Relaxed structures from a DFT study of interstitial Pt in ZnS (F-43m)

They can include metastable forms and reference structures, such as a clean host or a free molecule. Learned potentials proposed many of the starting structures, and made any amorphous part.

A periodic cell (PtS27Zn27, charge +3, net moment 1 μB), relaxed in DD-RSH-CAM:
55
Lattice="-8.0852 0 8.0852 0 8.0852 8.0852 -8.0852 8.0852 0" pbc="T T T"
Zn -5.385 2.763 2.722
Zn -5.336 7.966 2.767
Zn -8.207 10.477 2.834
S -4.024 4.076 4.081
S -6.746 6.679 4.098
S -9.517 9.336 4.154
Zn -2.692 2.751 5.412
Zn -8.014 8.095 5.415
Zn -8.127 2.702 5.466
Zn -5.328 5.44 5.45
S -9.52 6.839 6.668
S -12.032 9.333 6.673
S -6.757 9.525 6.716
S -9.449 12.163 6.748
S -4.058 6.811 6.777
S -6.717 4.051 6.985
Zn -8.185 5.735 8.004
Zn -5.332 8.273 8.047
Zn -13.337 10.489 7.985
Zn -10.727 2.698 8.059
Zn -2.736 5.442 8.052
Zn -8.088 10.848 8.104
Zn -5.384 13.445 8.101
Zn -8.133 16.055 8.057
Zn -10.774 8.092 8.177
S -12.09 6.675 9.444
S -6.741 6.899 9.449
S -9.475 9.524 9.435
S -12.351 12.143 9.446
Pt -6.733 4.048 9.456
S -9.204 4.05 9.469
S -14.814 9.34 9.454
S -3.998 9.524 9.475
S -6.737 12.144 9.457
S -9.465 14.769 9.468
Zn -2.699 8.098 10.737
Zn -10.833 10.785 10.849
Zn -8.092 13.448 10.808
Zn -10.737 5.437 10.862
Zn -5.305 5.755 10.905
Zn -8.143 8.271 10.859
S -14.835 12.14 11.926
S -9.411 6.808 12.133
S -12.144 9.401 12.134
S -6.715 9.522 12.193
S -9.443 12.114 12.163
S -12.038 14.924 12.24
Zn -13.431 10.787 13.439
Zn -8.144 5.439 13.463
Zn -10.777 8.111 13.497
Zn -5.454 8.098 13.497
Zn -10.781 13.428 13.496
S -12.114 12.114 14.832
S -14.808 14.766 14.812
S -9.411 9.401 14.862

A periodic cell (PtS27Zn27, charge +2), relaxed in DD-RSH-CAM:
55
Lattice="-8.0852 0 8.0852 0 8.0852 8.0852 -8.0852 8.0852 0" pbc="T T T"
Zn 0 0.003 0.002
Zn -2.62 0.293 2.622
Zn -5.457 7.808 2.631
Zn -5.413 2.764 2.676
Zn -2.67 5.32 2.674
S -4.042 4.038 4.046
S -6.829 6.596 4.068
S -9.335 9.568 4.068
Zn -8.087 8.082 5.333
Zn -2.674 2.762 5.413
Zn -5.415 5.321 5.416
Zn -10.793 5.839 5.386
Zn -5.391 10.34 5.392
Zn -5.468 0.292 5.465
Zn -2.624 7.804 5.463
S -6.775 3.992 6.774
S -4.064 6.593 6.832
S -9.38 6.81 6.795
S -6.787 9.344 6.793
S -12.106 9.567 6.835
S -9.396 12.16 6.774
Zn -8.086 5.362 8.087
Zn -10.843 8.083 8.087
Zn -5.327 8.082 8.088
Zn -8.085 10.792 8.089
Zn -13.524 10.804 8.207
Zn -10.728 13.457 8.197
S -12.105 6.595 9.346
S -4.065 9.57 9.339
S -9.396 3.992 9.402
S -6.792 6.81 9.381
S -9.381 9.343 9.386
S -6.774 12.164 9.401
S -14.783 9.34 9.473
S -9.472 14.903 9.47
S -12.113 12.117 9.704
Zn -16.044 10.804 10.736
Zn -8.198 13.462 10.73
Zn -5.377 5.835 10.782
Zn -8.085 8.081 10.845
Zn -10.78 10.342 10.782
S -9.339 6.593 12.11
S -12.124 8.999 12.133
S -6.836 9.57 12.107
S -14.55 12.116 12.146
Pt -12.128 12.131 12.13
S -9.704 12.122 12.117
S -12.131 15.263 12.127
Zn -8.214 10.806 13.522
Zn -16.054 13.457 13.528
S -12.141 12.122 14.556
S -9.471 9.342 14.789
S -14.785 14.902 14.788
Zn -10.735 10.806 16.05
Zn -13.526 13.46 16.062

A periodic cell (PtS27Zn27, charge +1, net moment 1 μB), relaxed in DD-RSH-CAM:
55
Lattice="-8.0852 0 8.0852 0 8.0852 8.0852 -8.0852 8.0852 0" pbc="T T T"
Zn -2.605 2.6 0.039
Zn -5.435 5.492 0.063
Zn -0.041 2.6 2.6
Zn -2.644 0.066 2.651
Zn -5.381 2.726 2.686
Zn -5.408 8.02 2.66
S -4.031 4.048 4.035
S -6.741 6.716 4.042
S -9.409 9.441 4.059
Zn -10.677 5.488 5.319
Zn -5.386 0.086 5.389
Zn -8.068 2.721 5.378
Zn -2.682 2.726 5.383
Zn -5.384 5.38 5.386
Zn -0.061 5.493 5.438
Zn -8.124 8.022 5.37
Zn -2.659 8.021 5.412
Zn -5.41 10.188 5.397
S -6.737 4.05 6.74
S -4.038 6.715 6.745
S -12.102 9.467 6.736
S -9.412 12.141 6.732
S -9.435 6.747 6.772
S -6.828 9.295 6.837
Zn -8.084 0.034 8.087
Zn -5.375 2.721 8.069
Zn -8.08 5.383 8.085
Zn -5.363 8.021 8.13
Zn -10.777 8.131 8.093
Zn -8.094 10.822 8.098
Zn -10.755 13.475 8.087
S -9.432 4.035 9.431
S -6.766 6.745 9.443
S -12.091 6.757 9.435
S -14.779 9.422 9.415
S -4.053 9.44 9.419
S -9.435 9.472 9.439
S -12.111 12.134 9.425
S -6.728 12.142 9.417
S -9.418 14.836 9.422
Zn -5.309 5.488 10.682
Zn -10.778 5.392 10.78
Zn -8.091 8.131 10.78
Zn -10.787 10.81 10.79
Zn -8.084 13.476 10.758
S -15.038 12.282 11.953
S -9.433 6.758 12.095
S -12.048 9.288 12.052
S -6.733 9.467 12.107
S -9.422 12.135 12.116
S -12.096 14.93 12.103
Pt -13.261 12.557 13.257
S -9.412 9.423 14.784
S -14.817 14.896 14.821
S -11.954 12.281 15.035

A periodic cell (PtS27Zn27), relaxed in DD-RSH-CAM with forces of up to 0.16 eV/Å left:
55
Lattice="-8.0852 0 8.0852 0 8.0852 8.0852 -8.0852 8.0852 0" pbc="T T T"
Zn -2.629 2.63 0.014
Zn -8.089 10.72 2.641
Zn -2.65 0.074 2.655
Zn -5.38 2.721 2.682
Zn -5.399 8.023 2.658
S -4.03 4.051 4.034
S -6.741 6.711 4.032
S -9.403 9.442 4.055
Zn -10.738 5.463 5.32
Zn -5.391 0.074 5.39
Zn -8.08 2.725 5.378
Zn -2.681 2.72 5.382
Zn -5.386 5.382 5.387
Zn -8.116 8.029 5.368
Zn -2.657 8.025 5.401
Zn -5.428 10.249 5.415
S -6.739 4.051 6.741
S -4.03 6.712 6.743
S -9.425 6.755 6.746
S -12.106 9.465 6.742
S -9.413 12.136 6.732
S -6.833 9.293 6.84
Zn -8.088 0.041 8.091
Zn -5.377 2.724 8.079
Zn -13.5 5.443 8.092
Zn -8.091 5.402 8.091
Zn -5.363 8.029 8.123
Zn -10.774 8.103 8.087
Zn -8.104 10.805 8.102
Zn -10.754 13.469 8.089
S -9.416 4.027 9.429
S -12.107 6.748 9.433
S -6.745 6.753 9.43
S -14.784 9.426 9.423
S -4.048 9.444 9.41
S -9.448 9.457 9.448
S -12.11 12.137 9.428
S -6.729 12.133 9.412
S -9.422 14.839 9.426
Zn -5.321 5.461 10.745
Zn -10.763 5.391 10.761
Zn -8.088 8.105 10.774
Zn -10.806 10.804 10.807
Zn -8.084 13.468 10.752
S -15.037 12.32 11.9
S -9.433 6.747 12.107
S -12.066 9.284 12.068
S -6.742 9.467 12.108
S -9.424 12.138 12.109
S -12.097 14.959 12.098
Pt -13.266 12.548 13.291
Zn -8.097 5.448 13.5
S -9.418 9.424 14.787
S -14.831 14.901 14.832
S -11.875 12.326 15.059

A periodic cell (PtS27Zn27, charge +2, net moment 2 μB), relaxed in DD-RSH-CAM:
55
Lattice="-8.0852 0 8.0852 0 8.0852 8.0852 -8.0852 8.0852 0" pbc="T T T"
Zn -2.675 2.672 0.024
Zn -0.108 0.109 0.076
Zn -5.317 5.32 0.114
Zn -2.624 0.109 2.593
Zn -0.099 2.628 2.599
Zn -5.378 2.724 2.699
Zn -8.061 5.387 2.725
Zn -2.724 5.372 2.701
Zn -5.388 8.06 2.726
S -4.034 4.027 4.063
S -6.726 6.72 4.059
S -9.424 9.421 4.07
Zn -5.375 0.297 5.418
Zn -8.085 2.725 5.406
Zn -2.698 2.697 5.391
Zn -5.384 5.381 5.4
Zn -0.291 5.372 5.414
Zn -8.059 8.06 5.397
Zn -2.725 8.079 5.406
Zn -10.67 5.32 5.469
Zn -5.314 10.672 5.471
S -6.72 4.028 6.75
S -4.035 6.714 6.75
S -9.411 6.742 6.755
S -12.063 9.438 6.807
S -6.745 9.41 6.752
S -9.441 12.063 6.801
Zn -5.394 2.697 8.087
Zn -8.084 5.372 8.06
Zn -2.7 5.389 8.084
Zn -10.734 8.05 8.136
Zn -5.377 8.08 8.059
Zn -8.049 10.738 8.132
S -9.441 4.057 9.429
S -6.762 6.753 9.39
S -14.8 9.421 9.446
S -4.068 9.436 9.427
S -12.069 12.063 9.428
S -9.427 14.794 9.442
S -12.117 6.742 9.458
S -9.405 9.404 9.464
S -6.745 12.116 9.454
Zn -5.372 5.371 10.492
Zn -8.068 8.066 10.801
Zn -10.738 10.737 10.82
S -9.477 6.753 12.107
S -12.118 9.411 12.126
S -6.762 9.473 12.108
S -9.416 12.116 12.125
S -12.005 14.804 12.148
S -14.805 12.004 12.152
Pt -13.916 13.918 13.036
S -9.443 9.435 14.8
S -12.095 12.096 14.86
S -14.808 14.804 14.948

A periodic cell (PtS27Zn27, charge +1, net moment 1 μB), relaxed in DD-RSH-CAM with forces of up to 0.11 eV/Å left:
55
Lattice="-8.0852 0 8.0852 0 8.0852 8.0852 -8.0852 8.0852 0" pbc="T T T"
Zn -2.654 2.617 0.069
Zn -8.051 5.511 2.609
Zn -5.438 8.038 2.645
Zn -2.683 0.065 2.665
Zn -0.001 2.687 2.685
Zn -2.7 5.366 2.684
S -4.054 4.033 4.028
S -9.431 9.436 4.049
S -6.743 6.732 4.058
Zn -5.5 10.703 5.345
Zn -5.417 0.065 5.397
Zn -8.015 2.618 5.426
Zn -2.702 2.71 5.379
Zn -5.397 5.366 5.382
Zn -0.021 5.375 5.373
Zn -10.777 5.902 5.394
Zn -2.693 8.016 5.387
Zn -8.054 8.14 5.377
S -6.739 4.019 6.739
S -4.063 6.707 6.731
S -12.119 9.435 6.735
S -9.434 12.115 6.733
S -9.35 6.829 6.818
S -6.738 9.412 6.779
Zn -5.396 2.688 8.079
Zn -8.071 5.349 8.096
Zn -2.708 5.375 8.06
Zn -13.561 5.512 8.117
Zn -5.39 8.042 8.097
Zn -10.79 8.14 8.113
Zn -8.085 10.807 8.082
Zn -8.089 16.152 8.078
S -9.427 4.019 9.43
S -12.111 6.731 9.425
S -6.729 6.689 9.438
S -14.836 9.417 9.414
S -9.388 9.411 9.428
S -4.076 9.411 9.432
S -12.133 12.113 9.415
S -6.741 12.149 9.428
S -9.478 14.833 9.406
Zn -10.819 10.705 10.666
Zn -8.07 8.042 10.776
Zn -5.397 10.79 10.769
Zn -13.462 13.438 10.788
S -9.222 12.008 11.985
S -9.435 6.706 12.103
S -12.151 9.333 12.098
S -6.736 9.411 12.091
S -14.836 12.113 12.118
S -12.202 14.941 12.05
Pt -11.058 11.618 13.199
S -9.435 9.378 14.818
S -14.847 14.834 14.774
S -12.266 12.01 15.036
